Calculated properties

Q: What does rev-vdW-DF2 give for Sc2Ge2Te5 [P-3m1] (P-3m1 order with 0% unlike pairs)?
A: The near-Fermi-level density of states (DOS, window half-width ≈ 0.4 eV) is 0.518 states/eV per atom and the relative energy taking the P-3m1 atomic ordering with 29% unlike-species pairs as zero is 72.02 meV/atom.

Task: estimate the PBEsol result for Hf3AuZn2 [P-3m1] (+2% uniaxial strain along [0001]).
Answer: average lateral strain -0.697 %

Task: estimate the LDA result for KInOSe [Pmm2] (+1.2% uniaxial strain along [100]).
Answer: near-Fermi-level density of states (DOS, window half-width ≈ 0.2 eV) 0.171 states/eV per atom, average band velocity magnitude at EF 3.265 10⁵ m/s, energy relative to the unstrained structure 0.882 meV/atom and σ_uniaxial (tensile > 0) 0.946 GPa

Task: estimate the LDA result for NaCl-type SnAs.
Answer: average volume per atom 23.3 Å³ per atom

Task: estimate the r2SCAN result for Cr4GaAlC2 [P-6m2] (remark: doubtful: it includes the strain energy of another functional's geometry).
Answer: formation enthalpy -0.04 eV per atom

Task: estimate the PBEsol result for Mn3O4 [Fdd2] (-2.4% uniaxial strain along [001]).
Answer: electron band mass 1.39 m0

Task: estimate the LDA result for MnFeGaAs [P21] (+2.25% biaxial strain in the (010) plane).
Answer: magnetization M 0.79 μB per atom

Task: estimate the rSCAN result for TaP [I41md] (-0.8% uniaxial strain along [100]).
Answer: energy relative to the unstrained structure 0.826 meV/atom and σ_uniaxial (tensile > 0) -2.222 GPa

Task: estimate the PBEsol result for beta-NiAl (-2.4% uniaxial strain along [001], other dimensions held).
Answer: near-Fermi-level density of states (DOS, window half-width ≈ 0.2 eV) 0.403 states/eV per atom, average band velocity magnitude at EF 7.486 10⁵ m/s, energy relative to the unstrained structure 5.018 meV/atom and σ_uniaxial (tensile > 0) -5.740 GPa

Q: What does PBEsol give for Pt3Zn3Sn2 [P-6m2] (+1.5% biaxial strain in the (0001) plane)?
A: The relative change in the (0001) interplanar spacing is -1.300 %.

Q: What does PBEsol give for YAlSe3 [R32] (-1% biaxial strain in the (0001) plane)?
A: The energy relative to the unstrained structure is 1.627 meV/atom and the average in-plane stress (σxx + σyy)/2 (tensile > 0) is -1.057 GPa.

Task: estimate the SCAN result for BaYAgCuO5 [P4mm] (-1% biaxial strain in the (001) plane) (remark: doubtful).
Answer: near-Fermi-level density of states (DOS, window half-width ≈ 0.2 eV) 0.341 states/eV per atom

When GeO2 (P42/mnm) is measured, the volume is 9.23 Å³/atom (diffraction).
Task: estimate the PBEsol result for β-quartz GeO2.
Answer: average volume per atom 16.4 Å³ per atom

Task: estimate the AM05 result for K4AlTaCl12 [R-3m] (+0.8% biaxial strain in the (10-10) plane) (remark: doubtful).
Answer: electron band mass 1.66 m0

Q: What does PBEsol give for an ultrathin sheet of SnMgO2 (+1% biaxial strain in its plane)?
A: The VBM depth below vacuum is 5.17 eV.

Q: What does PBEsol give for Co5Pd [P-3m1]?
A: The average volume per atom is 11.2 Å³ per atom.